Computed values

CsSbS2 (space group P2_1/c, no. 14), lattice parameters and atomic positions from r2SCAN+rVV10; r2SCAN+rVV10 with independent particles and HSE06's gap, where absorption reaches 1 per μm (remark: by direct transitions alone, 0.17 eV above the indirect gap); computed optical band gap 2.79 eV
FeSi-type OsSi (space group P213), on the r2SCAN structure; r2SCAN with independent particles and HSE06's gap, where absorption reaches 1 per μm (remark: by direct transitions alone, 0.05 eV above the indirect gap); computed optical band gap 1.19 eV [measured: band gap = 0.34 eV (direct)]
defect chalcopyrite CdIn2Te4, lattice parameters and atomic positions from r2SCAN+rVV10; G0W0 and the Wannier-Mott model, for the lowest exciton, which may be dark or indirect (remark: with the binding by the Wannier–Mott model); computed optical band gap 1.85 eV [measured: band gap = 1.27 eV (optical absorption)]
MgIn2S4 (space group Imma, no. 74), r2SCAN-optimized structure; r2SCAN with independent particles and HSE06's gap, where absorption reaches 1 per μm; computed optical band gap 2.17 eV
tetragonal CsAuI3 perovskite (space group I4/mmm, no. 139), lattice parameters and atomic positions from r2SCAN+rVV10; r2SCAN+rVV10 with independent particles and HSE06's gap, where absorption reaches 1 per μm; computed optical band gap 0.80 eV [measured: band gap = 1.06 eV (powder, optical absorption edge)]
gamma-Ge3N4 (space group Fd-3m), on the r2SCAN structure; G0W0 and the Wannier-Mott model, for the lowest exciton, which may be dark or indirect (remark: with the binding by the Wannier–Mott model); computed optical band gap 3.50 eV
scheelite-type EuWO4, r2SCAN-optimized structure; r2SCAN with independent particles and HSE06's gap, where absorption reaches 1 per μm; computed optical band gap 1.73 eV
alpha-Dy2S3, r2SCAN-optimized structure; G0W0 and the Wannier-Mott model, for the lowest exciton, which may be dark or indirect (remark: with the binding by the Wannier–Mott model; 4f levels left out); computed optical band gap 1.85 eV [measured: band gap = 1.77 eV (orthorhombic)]
foordite SnNb2O6, r2SCAN-optimized structure; G0W0 and the Bethe-Salpeter equation, for the lowest exciton, which may be dark or indirect (remark: estimated for the indirect exciton, with the direct one at 2.93 eV); computed optical band gap 2.80 eV [measured: band gap = 2.4 eV]
thio-LISICON Li4GeS4, r2SCAN-optimized structure; G0W0 and the Bethe-Salpeter equation, for the lowest exciton, which may be dark or indirect (remark: estimated for the indirect exciton, with the direct one at 4.13 eV); computed optical band gap 4.06 eV [measured: band gap = 4.13 eV (orthorhombic)]
beta-LiGaO2, r2SCAN-optimized structure; G0W0 and the Bethe-Salpeter equation, for the lowest exciton, which may be dark or indirect; computed optical band gap 5.72 eV [measured: band gap = 5.6 eV (powder, optical band gap)]
Cs2ZnSn3Se8 (space group P212121), on the r2SCAN+rVV10 structure; G0W0 and the Wannier-Mott model, for the lowest exciton, which may be dark or indirect (remark: with the binding by the Wannier–Mott model); computed optical band gap 2.38 eV [measured: band gap = 2.12 eV (orthorhombic)]